| Crystal | Space group | System | Theory | Result | experiment |
|---|---|---|---|---|---|
| ZrSSe | P3m1 | - | rev-vdW-DF2 | elastic constant C33 39.98 GPa; elastic constant C44 11.53 GPa | - |
| TiSSe | P-3m1 | - | rev-vdW-DF2 | elastic constant C33 38.56 GPa; elastic constant C44 5.81 GPa; Poisson's ratio (Hill average) 0.305 | - |
| hexagonal GaP | - | - | PBE | elastic constant C33 173.8 GPa; elastic constant C44 41.29 GPa; Poisson's ratio (Hill average) 0.231; Vickers hardness (empirical estimate) 7.576 GPa; longitudinal speed of sound in a polycrystal 5.984 km/s; transverse speed of sound in a polycrystal 3.540 km/s | GaP (F-43m): Poisson's ratio = 0.305 (298 K), Knoop hardness = 9 GPa, longitudinal speed of sound = 6.32 km/s (298 K), transverse speed of sound = 3.75 km/s |
| calcite-type CdCO3 | - | - | PBE+U | elastic constant C33 96.42 GPa; elastic constant C44 34.58 GPa; Poisson's ratio (Hill average) 0.346; longitudinal speed of sound in a polycrystal 5.501 km/s; transverse speed of sound in a polycrystal 2.672 km/s; elastic Debye temperature 391.3 K | - |
| GaAlP2 (gallium aluminum phosphide) | P3m1 | on the lattice of GaAlAs2 | LDA | elastic constant C33 135.2 GPa; elastic constant C44 39.99 GPa; Poisson's ratio (Hill average) 0.154; longitudinal speed of sound in a polycrystal 6.236 km/s; transverse speed of sound in a polycrystal 3.986 km/s; elastic Debye temperature 463.5 K | - |
| LiYS2 | R-3m | - | PBEsol | elastic constant C33 77.51 GPa; elastic constant C44 24.65 GPa; Poisson's ratio (Hill average) 0.241; longitudinal speed of sound in a polycrystal 5.333 km/s; transverse speed of sound in a polycrystal 3.114 km/s; elastic Debye temperature 381.3 K | - |
| CsKF2 | P4/mmm | - | PBE | elastic constant C33 47.29 GPa; elastic constant C44 9.39 GPa | - |
| wurtzite BeTe | - | - | PBEsol | elastic constant C33 138.4 GPa; elastic constant C44 33.24 GPa; Poisson's ratio (Hill average) 0.225; longitudinal speed of sound in a polycrystal 4.712 km/s; transverse speed of sound in a polycrystal 2.807 km/s; elastic Debye temperature 329.8 K | - |
| Ga3P2As | P3m1 | - | PBE | elastic constant C33 151.5 GPa; elastic constant C44 42.23 GPa; Poisson's ratio (Hill average) 0.227; Vickers hardness (empirical estimate) 7.172 GPa; longitudinal speed of sound in a polycrystal 5.528 km/s; transverse speed of sound in a polycrystal 3.286 km/s | - |
| WSTe | P6_3mc | - | PBE+D3(BJ) | elastic constant C33 80.52 GPa; elastic constant C44 28.58 GPa; Poisson's ratio (Hill average) 0.182 | - |
| wurtzite ZnO | - | - | PBE | elastic constant C33 197.0 GPa; elastic constant C44 35.83 GPa; Poisson's ratio (Hill average) 0.357; longitudinal speed of sound in a polycrystal 5.776 km/s; transverse speed of sound in a polycrystal 2.724 km/s; elastic Debye temperature 393.6 K | C33 = 210.9 GPa (single crystal), C44 = 42.5 GPa (hexagonal, single crystal, 293 K), Poisson's ratio = 0.345 (isotropic average of measured elastic constants), longitudinal speed of sound = 6.4 km/s (300 K), transverse speed of sound = 2.73 km/s (303 K), Debye temperature = 400 K (wurtzite, 300 K) |
| TiNiSi2 (titanium nickel silicide) | P4/mmm | - | PBEsol | elastic constant C33 281.2 GPa; elastic constant C44 54.02 GPa | - |